Calculated properties

Experiment gives unstrained CuInTe2 (I-42d) a band gap of 1.0 eV. When CuInTe2 in Pmn21 (+1.5% biaxial strain in the (001) plane) is calculated with HISS, the calculated min. direct gap is 0.766 eV, the E<sub>strain</sub> is 2.416 meV/atom and the ⟨σ<sub>∥</sub>⟩ (tension positive) is 0.853 GPa. When K2MnGeF6 in R-3 (spins up-up-down) is calculated with AM05, the maximum local spin moment is 4.530 μ_B and the energy difference ΔE with respect to the FM-initialised solution is -4.019 meV per Mn atom. We ran DFT-PBEsol on Ba2RuPbS6 in P4/mmm and found that its power reflection coefficient at 589 nm is 24.87 %, its optical constant n at 589 nm is 1.825, its k (589 nm) is 1.317, its optical constant n at 193 nm is 1.516 and its k (193 nm) is 1.563. When Ba<sub>3</sub>In<sub>2</sub>As<sub>2</sub>P<sub>2</sub> in Cm (+1.5% biaxial strain in the (001) plane) is calculated with hybrid DFT (HSE06), the V/N is 32.6 Å^3/atom. We ran MACE-MPA-0 (machine-learned potential) on the Fe-Pt-Ni compound Fe<sub>3</sub>Pt<sub>2</sub>Ni in C2/m (at 9 GPa) and found that its V/N is 12.8 Å^3/atom. When Nb6Cr in C2/m is calculated with DFT (r2SCAN), the ⟨d⟩ from the Cr site to its 8 NNs is 2.719 Å. When dysprosium platinum antimonide (DyPtSb) in I-4m2 is calculated with MACE-MPA-0 (machine-learned potential), the V/N is 23.9 Å^3/atom. When CdGaAsSe in R3m is calculated with evGW@r²SCAN, the calculated min. direct gap is 1.270 eV. We ran PBEsol+D3 on InB<sub>3</sub>P<sub>4</sub> in P-4m2 (remark: doubtful: it includes the strain energy of another functional's geometry) and found that its heat of formation is -0.16 eV per atom. We ran HSE06+D3(BJ) on C<sub>16</sub>H<sub>22</sub>N<sub>2</sub>O<sub>4</sub>S in P1 and found that its calculated min. direct gap is 2.634 eV and its directionally averaged hole effective mass (harmonic mean) is 2.029 m_e. In experiments on unstrained Cu2HgSnSe4 (I-42m), the volume is 24.25 Å³/atom (diffraction). When stannite Cu<sub>2</sub>HgSnSe<sub>4</sub> (+1% biaxial strain in the (001) plane) is calculated with AM05, the V/N is 25.2 Å^3/atom. When GeFBr in P2<sub>1</sub>/m (on the lattice of SnFBr) is calculated with TASK, the calculated electronic band gap is 4.32 eV.